Computed values

compound  symmetry  system  functional  remark  net magnetic moment μ [μB per atom]  experiment
NaNiTl$_{2}$F$_{6}$  I4/mmm, no. 139  using the NaPdTl$_{2}$F$_{6}$ cell parameters  SOGGA  -  0.10  -
RuNi$_{3}$Cu$_{4}$  Cmm2, no. 35  -  BEEF-vdW  -  0.22  -
RuPtPdCu  F-43m, no. 216  using the FePtPdCu cell parameters  LDA  -  0.32  -
MgFeSn  P4/nmm, no. 129  ↑↑↓↓  WC  -  0.00  -
VNbO$_{4}$  P2$_{1}$/m, no. 11  -  HSE06  -  0.33  -
ZrCrAs  Pnma, no. 62  using the ZrCrP cell parameters  HSE06  -  0.00  -
Zn2MnWO6 (zinc manganese tungsten oxide)  #14  -  PBEsol+U  -  0.50  -
PrAgO$_{3}$  R-3c, no. 167  -  PBEsol  doubtful: the run may have ended in a false, metastable or unconverged electronic or spin state  0.00  -
ScIrCoSi  F-43m, no. 216  -  PBEsol  -  0.25  -
Co$_{2}$NiPt$_{2}$  R3m, no. 160  -  HSE12  -  1.29  -
CrBrI$_{2}$  Ama2, no. 40  -  rVV10  not the ground state  0.75  -
Sr2ScRuO6 (strontium scandium ruthenium oxide)  #12  -  HSE06  -  0.30  -
VRhCoNi  Pmmm  on the lattice of VRhCoPt  r²SCAN  doubtful  0.21  -
rock salt NpTe  -  -  HSE06  -  2.26  -
VO$_{2}$  Fm-3m, no. 225  -  WC  -  0.33  -
HfZrVTe6  Cm  spins alternating (010) planes  HSEsol  -  0.00  -
InMnVF$_{6}$  P312, no. 149  -3.6% strain along the [11-20] axis, no transverse cell relaxation  PBEsol  -  0.78  -
MnGe  P2$_{1}$3, no. 198  +3% strain along the [001] axis, no transverse cell relaxation  LDA  -  1.01  unstrained MnGe (B20, P213): saturation moment per atom = 0.95 μB (in a saturating field, 5 K, approximate; field-induced technical saturation above about 13 T, helimagnet, magnetization curves)
L21 TaCo$_{2}$Al  -  -  LDA  -  0.33  saturation moment per atom = 0.375 μB
Co$_{2}$Cu$_{4}$Al  C2/m, no. 12  -  PBEsol  -  0.24  -
FePtNi14  Amm2  -  r²SCAN  -  0.88  -
Zr$_{2}$FeIr  P4/mmm, no. 123  all spins aligned parallel  rev-vdW-DF2+SOC  -  0.18  -
orthorhombic CrSiO3  Pmma  spin-parallel state  vdW-DF2  -  0.80  -
Mg$_{2}$CoPN$_{4}$  I-42m, no. 121  -  r²SCAN  -  0.00  -